[PBE+D3] GeSiS2Se2 (P1, no. 1), ordered P1 structure with 58% unlike-atom pairs (remark: doubtful): reciprocal of the direction-averaged inverse hole effective mass = 0.700 m_e
[GGA-PBEsol] LiInO (P4/mmm, no. 123): lowest zone-center optical phonon frequency (negative if imaginary) = 81.81 cm^-1
[GGA-PBEsol] ZnBeSTe (Cm, no. 8), under biaxial strain of -0.8% in the (001) plane: computed E_g (direct) = 1.733 eV
[GFN1-xTB (tight binding)] Ga3InAs4 (P-43m, no. 215): shear modulus (VRH average) = 23.73 GPa, isotropic Young's modulus in the Voigt–Reuss–Hill (VRH) scheme = 63.01 GPa, elastic tensor component C11 = 83.81 GPa, elastic tensor component C12 = 49.57 GPa, elastic tensor component C44 = 29.53 GPa, Poisson's ratio (Hill) = 0.328
[WC] rutile-type tungsten(IV) oxide (remark: doubtful): average DOS within approximately ±0.2 eV of the Fermi level = 0.311 states/eV per atom
[DFT-LDA] Co4NiSi10 (R-3m), +3% shear strain between [1-100] and [0001]: average DOS within approximately ±0.4 eV of the Fermi level = 0.300 states/eV per atom
[LAK] GaN (gallium mononitride) (P63/mmc, no. 194): energy relative to wurtzite = 659.4 meV atom⁻¹
[PBE+D3] Al2SeS (P-6m2): elastic tensor component C33 = 39.43 GPa, elastic tensor component C44 = 8.17 GPa, Poisson's ratio (Hill) = 0.259
[GGA-PBEsol] LiScN2F2 (P21/c): enthalpy of formation = -1.94 eV per atom
[r2SCAN+D3(BJ)] MgAl2O4 spinel (Fd-3m): enthalpy of formation = -3.36 eV per atom; vs expt.: formation enthalpy -2299.9 kJ/mol (spinel)
[GGA-PBE] SnSi5C4Ge2 (P3m1, no. 156): average DOS within approximately ±0.4 eV of the Fermi level = 0.156 states/eV per atom
[GGA-PBEsol] Si4GeC2Sn (Cm, no. 8): calculated density = 4.138 g cm⁻³, mean nearest-neighbour distance = 1.969 Å, unit-cell parameter a = 11.71 Å, cell length b = 7.138 Å, lattice parameter c = 8.589 Å, angle between the a and c axes of the conventional cell = 132.9 deg
[MACE-MPA-0 (machine-learned potential)] orthorhombic tridymite (silicon(IV) oxide) (C2221, no. 20), -1.2% [100] uniaxial strain: average volume per atom = 15.6 A^3/atom; vs expt.: unstrained SiO2 (C2221): volume 15.08 Å³/atom (diffraction)
[LAK] Ti6ZrN7 (R-3m, no. 166), +1.5% [1-100] uniaxial strain: average volume per atom = 10.2 A^3/atom
[r2SCAN+rVV10] MoC (molybdenum monocarbide) (P63/mmc, no. 194): average DOS within approximately ±0.2 eV of the Fermi level = 0.361 states/eV per atom, mean Fermi speed = 3.676 10⁵ m/s
[WC] WSSe, 2D form, isotropic in-plane strain of +2.4%: computed bandgap = 1.33 eV